Simulation summary

[phonons alone in r2SCAN, at 300 K] LuZnSi (P-6m2): r2SCAN electron mean free path at 300 K = 7.8 nm
[rev-vdW-DF2] CsInTiCl6 (F-43m): calculated band gap = 1.1 eV
[r2SCAN+D4] I-AuBr: average volume per atom = 28 Å³ per atom; vs measured: volume = 27.85 Å³/atom (diffraction)
[r²SCAN] hemimorphite (Zn4Si2O7(OH)2·H2O): theoretical density = 3.48 g/cm^3, energy above the convex hull of competing phases = 14 meV per atom, energy of cohesion = 4.53 eV atom⁻¹; vs measured: density = 3.45 g/cm³ (hemimorphite, mineral specific gravity)
[r2SCAN+rVV10] Sr3B2Se6 (Pnnm): average volume per atom = 29 Å³ per atom
[r2SCAN+rVV10] LiSbP2Se6 (P-31c): ΔEf = -0.4 eV atom⁻¹
[r²SCAN] K2SiP2 (Ibam): theoretical density = 2.06 g/cm^3, energy above the convex hull of competing phases = -107 meV per atom, energy of cohesion = 3.24 eV atom⁻¹
[r2SCAN+rVV10] Na2LiAlF6 (C2/c): theoretical density = 2.80 g/cm^3, energy of cohesion = 4.72 eV atom⁻¹
[rev-vdW-DF2] Rb2GeS3 (C2/m): theoretical density = 3.11 g/cm^3, energy above the convex hull of competing phases = -44 meV per atom
[PBEsol] pyrite-type RhSe2: coherence length ξ of the defect-free superconductor = 26 nm, twice the first moment of the Eliashberg function α²F(ω) = 267 meV², spread of SC gap Δ(k) over the FS = 73 %, London penetration depth λL in the clean limit = 68 nm, logarithmically averaged phonon energy ħω_log = 13.7 meV
[PBE] ZrSeI2 (C2/m): calculated minimum vertical gap between the valence and conduction bands = 1.66 eV
[optB86b-vdW] InTeCl (Pnnm): ΔEf = -0.7 eV atom⁻¹
[r²SCAN] Pb2TeO5 (C2/c): average volume per atom = 15 Å³ per atom; vs measured: volume = 14.66 Å³/atom (diffraction)
[r2SCAN+rVV10] cubic CsSnBr3 (Pm-3m): net spin moment = 0.0 μB per atom
[r2SCAN+rVV10] monoclinic LiYO2 (P21/c): average volume per atom = 13 Å³ per atom; vs measured: volume = 12.87 Å³/atom (diffraction)
[r2SCAN+rVV10 with independent particles and G0W0's gap, at long wavelengths] β-Be(OH)2, gap: G0W0, wavelength: 157, thickness: 500: index of refraction n(λ → ∞) at the independent-particle level = 1.48, static birefringence Δn (IPA) = 0.011; vs measured: refractive index = 1.544 (behoite (β), mean or single listed index)
[r²SCAN] Na3Tl2 (R-3m): net spin moment = 0.0 μB per atom
[r²SCAN] ZrNb2 (I4/mmm): net spin moment = 0.0 μB per atom
[r2SCAN+rVV10] K3BiO4 (Pmn21): net spin moment = 0.0 μB per atom
[r2SCAN, at 300 K with vibrations] K3Lu(BO3)2 (Pnma): r2SCAN volume at 300 K including vibrational effects = 14.34 Å³ per atom
[r²SCAN] ErYbMg2 (P4/mmm) (remark: 4f moments left out): maximum magnetic moment on an individual atom = 0.11 μB, saturation magnetisation μ_0M_s = 0.04 T, absolute value of the spin polarization at EF = 30 %, ferromagnetic stabilization energy relative to the lowest competing magnetic order = 4 meV per magnetic atom
[r²SCAN] CaPd2As2 (I4/mmm): pressure coefficient of the highest zone-center phonon frequency = 7.42 cm⁻¹ per GPa, mode Grüneisen parameter of the highest-frequency zone-center phonon = 2.96, Raman pressure coefficient ∂ω/∂p (highest-frequency Raman line) = 7.42 cm⁻¹ per GPa, γ_min for Γ-point modes with ω > 50 cm⁻¹ = 1.95, bulk modulus under hydrostatic pressure = 97 GPa, maximum zone-center phonon frequency without the nonanalytic correction = 243 cm^-1
[HSE06] Ca3O(OH)4 (R-3m): calculated minimum vertical gap between the valence and conduction bands = 5.73 eV
[HSE06] SrP3 (C2/m): calculated band gap = 0.3 eV